Calculated properties

Within DFT (PBEsol), NiAs-type scandium monotelluride in P63/mmc (biaxially strained by +2% in the (11-20) plane, cell otherwise fixed) is found to have a computed electronic band gap of 0.00 eV.

monoclinic wolframite scandium niobate was studied in HSE06 hybrid DFT, where its computed electronic band gap equals 5.14 eV. Experiment gives it a band gap of 4.8 eV (monoclinic wolframite-type, powder, UV-vis diffuse reflectance).

Cs2CaCd2Se4 in C2/m (under biaxial strain of -1% in the (010) plane) was studied in GLLB-SC, where its computed electronic band gap equals 3.15 eV.

Within DFT (PBEsol), L12-ordered CrPt3 (under biaxial strain of +1.5% in the (001) plane) is found to have a computed electronic band gap of 0.00 eV.